Simulation summary

Fe2Co3Ni3 in #115; PBEsol; heat of formation: -0.05 eV/atom
M'-yttrium tantalate in #13; r2SCAN (remark: doubtful: it includes the strain energy of another functional's geometry); heat of formation: -3.60 eV/atom [measured: formation enthalpy -2067 kJ/mol, or -3.571 eV/atom (M' monoclinic, powder, 298 K, oxide melt solution calorimetry with literature oxide enthalpies)]
GaScSb2SeTe5 in #6; PBE; heat of formation: -0.44 eV/atom
Al5P4As in #160; LDA (remark: doubtful: it includes the strain energy of another functional's geometry); heat of formation: -0.59 eV/atom
Li7Sn2 in #65; RPBE (remark: doubtful: it includes the strain energy of another functional's geometry); heat of formation: -0.34 eV/atom [measured: formation enthalpy -366.3 kJ/mol (powder, 298 K)]
AlIn2GaTe4 in I222; AM05; heat of formation: -0.15 eV/atom
Ca2Ni6P5 in #139; PET-OMat-S (machine-learned potential); heat of formation: -0.77 eV/atom
Na3LiTa2Nb2O12 in #8; SevenNet-0+D3(BJ) (machine-learned potential); heat of formation: -2.43 eV/atom
GeCSi6 in #8; PBEsol; heat of formation: 0.18 eV/atom
NbMoW2Se8 in #25; rSCAN (remark: doubtful: it includes the strain energy of another functional's geometry); heat of formation: -0.75 eV/atom
Si5Ge2Sn3 in #8; SCAN (remark: doubtful: it includes the strain energy of another functional's geometry); heat of formation: 0.14 eV/atom
HfIn2N3 in Immm; PET-OMat-S (machine-learned potential); heat of formation: -0.29 eV/atom
AlIn3P2Sb2 in #42; PBEsol; heat of formation: -0.13 eV/atom
CsKTl2O2 in #2; PBEsol+D3(BJ) (remark: doubtful: it includes the strain energy of another functional's geometry); heat of formation: -1.04 eV/atom
ZnHg2S2Se in #156; PBE; heat of formation: -0.36 eV/atom
Zr2NbCN2 in #44; SevenNet-l3i5 (machine-learned potential); heat of formation: -1.27 eV/atom
W2SeTe3 in #12; rev-vdW-DF2; heat of formation: -0.16 eV/atom
CrTaO4 in Cmmm; PBEsol; heat of formation: -2.52 eV/atom
Ba2SrSc2S6 in #107; PET-MAD-S 1.6 (machine-learned potential); heat of formation: -2.34 eV/atom
Sn2GeSi in #160; PET-MAD-S 1.6+D3(BJ) (machine-learned potential); heat of formation: 0.08 eV/atom
K2Cu2Cl3Br3 in Cm; PBEsol; heat of formation: -1.06 eV/atom
Ruddlesden-Popper Ba2PbO4 in I4/mmm; SevenNet-l3i5+D3(BJ) (machine-learned potential); heat of formation: -2.08 eV/atom
Ba2Pd4P2SbAs in #107; MACE-MPA-0 (machine-learned potential); heat of formation: -0.77 eV/atom
B4PN3 in #215; PBEsol; heat of formation: -0.66 eV/atom
Ga2AlAs3 in P3m1; SevenNet-l3i5 (machine-learned potential); heat of formation: -0.40 eV/atom
InGaSeTe in #156, freestanding sheet, 1-layer slab; PET-OMAD-S+D3(BJ) (machine-learned potential); heat of formation: -0.23 eV/atom
TiCrCl6 in #146; LDA (remark: doubtful: it includes the strain energy of another functional's geometry); heat of formation: -1.60 eV/atom
FeGa in #221; r2SCAN; heat of formation: 0.09 eV/atom
Cu5AuSn2 in #38; r²SCAN+SOC (remark: doubtful: it includes the strain energy of another functional's geometry); heat of formation: 0.03 eV/atom
Hf3Zr2S10 in #12; MACE-MPA-0+D3(BJ) (machine-learned potential); heat of formation: -1.68 eV/atom
NbW3Se8 in #25; r2SCAN (remark: doubtful: it includes the strain energy of another functional's geometry); heat of formation: -0.68 eV/atom
Y8BiSb3S6 in P-6m2; PET-OMat-S (machine-learned potential); heat of formation: -1.48 eV/atom